1. Al2GaAs3 (Imm2): DFT-r2SCAN V/N 22.8 Å^3/atom
2. Na6ZnSe4 (P63mc), S substituting for Se (7-fold site), 1 in 16: DFT-PBEsol substitutional energy -0.13 eV
3. TaMoN (P4/nmm), (1 0 0) slab, film thickness 7.7 Å: vdW-DF2 calculated band gap E_g 0.00 eV
4. Li2AgPd (Fm-3m), (110) surface, 8.4 Å film: PET-OMat-S (machine-learned potential) specific surface energy 0.74 J/m2
5. CaLaCd2 (Fm-3m), (1 1 0) slab, film thickness 8.1 Å: PBE+D4 near-Fermi-level density of states (DOS, window half-width ≈ 0.2 eV) 0.967 states/eV per atom
6. TiSi (Cmmm), (010) surface, 8.3 Å film: DFT-PBEsol work function 3.66 eV
7. AlBN2 (P3m1), (11-20) slab, film thickness 10.0 Å: PBEsol+D3(BJ) VBM depth below vacuum 5.06 eV
8. zinc telluride (ZnTe), (1 1 0) slab, film thickness 17.3 Å: DFT-PBE VBM depth below vacuum 5.09 eV [expt.: ionisation energy = 5.76 eV ((110) face)]
9. PtPdSe2S2 (P-1): HSE06@PBE calculated max. energy gap near E_F 1.051 eV, calculated E_LUMO − E_HOMO 1.051 eV
10. Ag2GaAlO4 (P-3m1), substitutional Zn on the Al site (Zn_Al), 1 out of 4: WC total magnetic moment per cell 0.954 μ_B, max. atomic spin moment m_s 0.071 μ_B
11. SnMgO2 (Aem2), sheet, 3 layers: rev-vdW-DF2 average distance from each atom to its closest neighbor 2.064 Å, distance between the outermost atomic planes 27.94 Å, average layer-to-layer distance 10.44 Å
12. Sc2Ni2SnTe (R3m), (11-20) slab, film thickness 4.3 Å: DFT-PBEsol specific surface energy 1.39 J/m2
13. ordered W0.5Mo0.5N (P3m1): DFT-PBEsol (remark: without LO-TO splitting) ω_max(Γ) 740 cm⁻¹
14. Nb2W2SSe7 (Pm): r2SCAN+D3(BJ) heat of formation -0.82 eV/atom
15. ZrNi4Zn (F-43m), substitutional Nb on the Zr site (Nb_Zr), 1 out of 4: DFT-PBEsol near-Fermi-level density of states (DOS, window half-width ≈ 0.4 eV) 0.731 states/eV per atom
16. silver perrhenate (AgReO4) (I4_1/a), (0 0 1) slab, film thickness 8.7 Å: PW91 (remark: doubtful: it includes the strain energy of another functional's geometry) specific surface energy 0.22 J/m2
17. TiBi2AlO6 (R-3): DFT-PBE (remark: doubtful: it includes the strain energy of another functional's geometry) heat of formation -1.97 eV/atom
18. β-Ge3N4 (P63/m), neutral Ge vacancy, 28-atom cell: PBE+D3(BJ) (remark: doubtful) calculated max. energy gap near E_F 1.349 eV
19. InGaAsBi (R3m): PET-OMAD-S (machine-learned potential) shear modulus (VRH average) 18.15 GPa, VRH Young's modulus 47.81 GPa, elastic stiffness constant C11 68.13 GPa, elastic stiffness constant C12 31.32 GPa, elastic stiffness constant C13 27.50 GPa, elastic stiffness constant C33 85.00 GPa
20. MoReS2Te2 (Imm2): DFT-r2SCAN a-axis length 7.037 Å, b-axis lattice constant 7.354 Å, length of lattice vector c 10.28 Å
21. YMn2GeC (Cmcm): PET-OMat-S (machine-learned potential) V/N 14.3 Å^3/atom
22. RuFe2Ni (P4/mmm): DFT-PBE V/N 12.3 Å^3/atom
23. C14 YOs2 (P63/mmc), Sc substituting for Y, 8.33% Sc: DFT-r2SCAN near-Fermi-level density of states (DOS, window half-width ≈ 0.4 eV) 0.869 states/eV per atom
24. Ag2In2TeSe3 (Fmm2): MACE-MPA-0 (machine-learned potential) heat of formation -0.40 eV/atom